Simulation summary

Q: What does r²SCAN-L give for La4Ir4NiPd (C2/m, No. 12) (remark: doubtful: it includes the strain energy of another functional's geometry)?
A: The enthalpy of mixing ΔH_mix from the Immm end members La2Ir2Ni and La2Ir2Pd is -0.004 meV/atom.

Q: What does DFT-PBEsol give for HP3-silicon disulfide (uniaxial strain ε = +0.5% along [100]) (remark: without LO-TO splitting)?
A: The highest optical phonon frequency at Γ is 542 cm⁻¹.
When unstrained SiS2 (bulk chain structure of edge-sharing tetrahedra, Ibam) is measured, the highest zone-centre phonon is 630 cm⁻¹ (Raman).

Task: estimate the DFT-HSE06 result for Pt3Al (I4/mcm).
Answer: ΔH_f -0.9 eV/atom
Measurements on Pt3Al (P4/mbm) find a formation enthalpy of -280 kJ/mol (quoted from the de Boer 1988 and Pretorius 1991 compilations).

Task: estimate the MACE-MPA-0 (machine-learned potential) result for CaBi2HfO6 (R3, No. 146).
Answer: shear modulus (VRH average) 29.88 GPa, E_VRH 80.12 GPa, elastic constant C11 154.4 GPa, elastic constant C12 101.1 GPa, elastic constant C13 43.02 GPa and elastic constant C33 107.8 GPa

Task: estimate the DD-r²SCANH result for Au2AsPSe8 (C2, No. 5).
Answer: computed energy band gap 1.1 eV

Task: estimate the DFT-r2SCAN result for W2TiSi2C5 (R3m, No. 160) (+3% [0001] uniaxial strain, lateral dimensions fixed).
Answer: lowest Γ-point phonon frequency excluding acoustic modes (imaginary reported as negative) 51.21 cm⁻¹

Q: What does SevenNet-l3i5 (machine-learned potential) give for CaAuAs (P6_3mc, No. 186)?
A: The ΔH_f is -0.9 eV/atom.

Q: What does DFT-HSE06 give for Na2SnH6 (Fm-3m, No. 225) (remark: doubtful: it includes the strain energy of another functional's geometry)?
A: The ΔH_f is 0.1 eV/atom.

Task: estimate the TM result for Ti2MoCu (P4/mmm, No. 123).
Answer: ΔH_f -0.1 eV/atom

Q: What does DFT-PBEsol give for SrHfV2O8 (C2/m) (-1.5% uniaxial strain along [001])?
A: The energy relative to the unstrained structure is 0.903 meV/atom and the tension-positive uniaxial stress is -1.257 GPa.

Task: estimate the DFT-PBEsol result for Mg5TiGa2 (C222, No. 21).
Answer: magnetization M 0.1 Bohr magnetons per atom

Q: What does PET-OMat-S+D3(BJ) (machine-learned potential) give for ScAs3Se6 (R3m, No. 160)?
A: The volume is 23 A^3/atom.

Task: estimate the PET-OMat-S (machine-learned potential) result for Nb2IrCo5 (Amm2).
Answer: bulk modulus K 225 GPa

Task: estimate the HSE12s result for YAgCu (I4mm, No. 107).
Answer: volume 20 A^3/atom

Task: estimate the DFT-r2SCAN result for AlNbO4 (aluminum niobate) (Cmmm, No. 65).
Answer: hole effective mass (harmonic mean over directions) 1.645 m_e

Task: estimate the DFT-r2SCAN result for Si4C3Ge (I-42m, No. 121) (uniaxial strain ε = +1.6% along [001]).
Answer: ⟨ε_⊥⟩ -0.377 %